Calculated properties

- Pt-Zn compound PtZn$_{4}$ (I4/m, no. 87), (1 2 1) surface: r²SCAN vacuum work function 4.67 eV
- Ba3Sn2SbO9 (P-3m1), (10-12) surface: r²SCAN surface energy 0.88 J/m^2
- Tl3PO4 (P63): r²SCAN heat of formation -1.68 eV atom⁻¹
- Cs2MgTiTe4 (C2/c): r2SCAN+rVV10 rigidity modulus 6 GPa, Young's modulus 17 GPa
- NiWO(PO4)2 (Pnma): r2SCAN+U, with HSE06's ε∞ static dielectric constant 8.8
- Pt2SnBi (P-6m2): r²SCAN mass per unit volume 13.79 g/cc, decomposition energy ΔE$_{d}$ (compound minus competing phases) 26 meV per atom, cohesive energy of the solid 4.64 eV atom⁻¹, electronic DOS g(E$_{F}$) 0.37 per eV per atom
- bismuth cobalt telluride BiCoTe (P2$_{1}$3, no. 198): r2SCAN+rVV10 bulk modulus B 96 GPa
- Cu7Co6ScO14 (R-3): r2SCAN+U with the gap of HSE06, with independent particles optical constant k of the film at 248 nm 1.79, thin-film refractive index (n) at λ = 248 nm 2.85
- tantalum bismuth hydride TaBi$_{7}$H$_{2}$ (C2/m, no. 12): r²SCAN rigidity modulus 13 GPa, Young's modulus 35 GPa
- Li-Cd compound LiCd$_{2}$ (P6$_{2}$22, no. 180): r²SCAN mass per unit volume 6.53 g/cc, decomposition energy ΔE$_{d}$ (compound minus competing phases) 60 meV per atom, cohesive energy of the solid 1.40 eV atom⁻¹, electronic DOS g(E$_{F}$) 0.28 per eV per atom
- CuNaGe$_{2}$Te$_{3}$ (P6$_{3}$mc, no. 186): HSEsol computed bandgap 1.22 eV
- wurtzite aluminum nitride: HSE06 net spin moment 0.00 Bohr magnetons per atom
- Ti-Ta-Tc compound TiTaTc$_{2}$ (Fm$\bar{3}$m, no. 225): r²SCAN heat of formation -0.59 eV atom⁻¹
- yttrium tungsten molybdenum boride Y$_{2}$WMoB$_{8}$ (Pmc2$_{1}$, no. 26): HSE06 computed lowest direct bandgap 0.60 eV
- Mg-Cu-In-Sn compound Mg$_{4}$Cu$_{4}$InSn$_{3}$ (P$\bar{4}$3m, no. 215): r²SCAN heat of formation -0.17 eV atom⁻¹
- platinum aluminum germanide PtAlGe (F$\bar{4}$3m, no. 216): PBEsol computed bandgap 0.00 eV
- hexagonal Li2O2 (P63/mmc), element: Li: harmonic phonons in HSE06 (as a correction to r2SCAN's) lowest HSE06 optical phonon frequency at Γ (negative if imaginary) 128 cm-1, highest Γ-point phonon frequency without LO-TO splitting (HSE06) 908 cm-1, phonon ω$_{min}$ over cell-doubling q (HSE06, < 0 if imaginary) 82 cm-1, HSE06 imaginary soft-mode frequency (most negative value, 0 if none) 0 cm-1, maximum phonon frequency (HSE06) 908 cm-1, average vibrational frequency calculated with the HSE06 hybrid functional 402 cm-1 [measured: highest zone-centre phonon 790 cm⁻¹ (powder, Raman)]
- MgGeN$_{2}$ (magnesium germanium nitride) (I$\bar{4}$2d, no. 122): r2SCAN+rVV10 mass per unit volume 4.45 g/cc, decomposition energy ΔE$_{d}$ (compound minus competing phases) 26 meV per atom, cohesive energy of the solid 4.63 eV atom⁻¹ [measured: MgGeN2 (Pna21): density 4.41 g/cm³ (X-ray density, X-ray powder diffraction)]
- thallium tin sulfide Tl$_{2}$SnS$_{3}$ (Pnma, no. 62): r2SCAN+rVV10 mass per unit volume 6.21 g/cc, cohesive energy of the solid 3.37 eV atom⁻¹ [measured: Tl2SnS3 (monoclinic, C2/m): density 6.27 g/cm³]
- Cu$_{4}$Si$_{2}$SeS$_{5}$ (P1, no. 1): r²SCAN mass per unit volume 4.23 g/cc, decomposition energy ΔE$_{d}$ (compound minus competing phases) 5 meV per atom, cohesive energy of the solid 4.04 eV atom⁻¹
- PdPt4S5 (Cccm), (151) surface: r²SCAN surface energy 0.88 J/m^2
- Mo$_{3}$WSe$_{2}$S$_{6}$ (P$\bar{6}$m2, no. 187), (0001) surface: r2SCAN+rVV10 surface energy 0.19 J/m^2
- zinc scandium nitride ZnSc$_{4}$N$_{3}$ (P6$_{3}$/mmc, no. 194): r²SCAN net spin moment 0.04 Bohr magnetons per atom
- ZnBe4Se5 (I-4), (120) surface: r²SCAN surface energy 0.52 J/m^2